When tetragonal indium yttrium silicide In2YSi2 in I4/mmm is calculated with DFT (PBEsol), the density of states within about 0.2 eV of the Fermi level is 0.539 states/eV per atom, the Drude plasma energy (mean over directions) is 6.950 eV, the Drude plasma energy (in the basal plane) is 5.664 eV, the Drude plasma energy (along c) is 8.985 eV, the resistivity times mean free path, ρλ (mean over directions) is 9.423 10⁻¹⁶ Ω m² and the resistivity times mean free path, ρλ (in the basal plane) is 13.64 10⁻¹⁶ Ω m².
When monoclinic strontium calcium oxide SrCaO4 in C2 (under biaxial strain of +3% in the (001) plane, other dimensions fixed) is calculated with hybrid DFT (HSE06), the calculated band gap is 5.01 eV.
We ran rev-vdW-DF2 on PdTaNbS4Se2 in Cm and found that its calculated band gap is 0.00 eV.
We ran r2SCAN+SOC on monoclinic Al6AsPS4 in C2/m and found that its volume is 17.1 Å³ per atom.
When monoclinic cesium rubidium aluminum sulfide CsRbAl2S4 in C2 (under uniaxial strain of -3% in the [010] direction, other dimensions fixed) is calculated with MACE-MPA-0 (machine-learned potential), the energy relative to the unstrained cell is 1.792 meV/atom and the uniaxial stress, positive in tension is -0.640 GPa.
We ran DFT (LDA) on hexagonal scandium selenide ScSe in P-6m2 and found that its density of states within about 0.2 eV of the Fermi level is 1.362 states/eV per atom and its mean Fermi velocity is 2.285 10⁵ m/s.
We ran DFT (PBEsol) on Zr2NbAg in P4/mmm and found that its density of states within about 0.2 eV of the Fermi level is 1.011 states/eV per atom, its mean Fermi velocity is 3.387 10⁵ m/s, its shear modulus (Hill average) is 35.49 GPa, its Young's modulus (Hill average) is 96.93 GPa, its elastic constant C11 is 154.5 GPa and its elastic constant C12 is 126.0 GPa.
We ran PBEsol+D3 on orthorhombic Sn2Ge5C in Cmm2 and found that its volume is 22.1 Å³ per atom.
We ran DFT (PBEsol) on CaLiSn in I4/mmm and found that its formation energy is -0.50 eV per atom.
When LaNbO4 in Cmc21 is calculated with HSEsol, the calculated band gap is 4.38 eV. Experimentally, LaNbO4 (monoclinic fergusonite, C2/c) has a band gap of 4.35 eV (powder, UV-vis diffuse reflectance).
We ran hybrid DFT (HSE06) on tetragonal potassium cadmium tin sulfide K2CdSnS4 in I-42m (+1% isotropic strain within the (110) plane) and found that its calculated smallest direct gap is 3.146 eV.
We ran PET-OMat-S (machine-learned potential) on orthorhombic Ta-W compound Ta3W5 in Cmmm and found that its bulk modulus is 253 GPa.
We ran DFT (PBEsol) on monoclinic Al8P5Sb3 in Pm and found that its lowest optical phonon at the zone centre (negative if imaginary) is 32.75 cm⁻¹.
We ran hybrid DFT (HSE06) on monoclinic magnesium cadmium selenide MgCdSe2 in Cm and found that its formation energy is -1.09 eV per atom.
When monoclinic calcium cadmium arsenide Ca3Cd2As4 in C2/m (lattice fixed to that of Ca3Cd2P4) is calculated with DFT (PBEsol), the lowest optical phonon at the zone centre (negative if imaginary) is 67.44 cm⁻¹.
When rhombohedral zinc hafnium oxide ZnHfO3 in R-3 is calculated with hybrid DFT (HSE06), the calculated smallest direct gap is 6.033 eV.
We ran DFT (PBEsol) on monoclinic B4NP2As in Cm and found that its lowest optical phonon at the zone centre (negative if imaginary) is 174.3 cm⁻¹.
We ran LMBJ on MgCdZnTe3 in R3m and found that its calculated smallest direct gap is 2.067 eV.
We ran DFT (r2SCAN) on NaY2AgSe4 in P2/m (-3% uniaxial strain along [010]) and found that its lowest optical phonon at the zone centre (negative if imaginary) is 18.16 cm⁻¹.
When monoclinic Cu2CdSiSSe3 in Cm is calculated with hybrid DFT (HSE06), the shortest distance from Cd to its first shell of neighbours is 2.587 Å and the longest distance from Cd to its first shell of neighbours is 2.670 Å.
We ran PBEsol+DMFT on monoclinic Hf-Nb compound HfNb in P2_1/m and found that its calculated band gap is 0.00 eV. Experimentally, HfNb (phase not stated) has a band gap of 0 eV (a metal, no gap).
We ran DFT (PBEsol) on orthorhombic cesium telluride CsTe in Pbam and found that its volume is 42.5 Å³ per atom.
When In2AlGaB2As6 in P1 is calculated with PET-OMat-S (machine-learned potential), the shear modulus (Hill average) is 41.39 GPa, the Young's modulus (Hill average) is 103.7 GPa, the Poisson's ratio (Hill average) is 0.253, the Vickers hardness (empirical estimate) is 6.249 GPa, the longitudinal speed of sound in a polycrystal is 4.955 km/s and the transverse speed of sound in a polycrystal is 2.849 km/s.
We ran DFT (PBEsol) on tetragonal zinc tin sulfide Zn2SnS4 in I-42m and found that its volume is 21.8 Å³ per atom.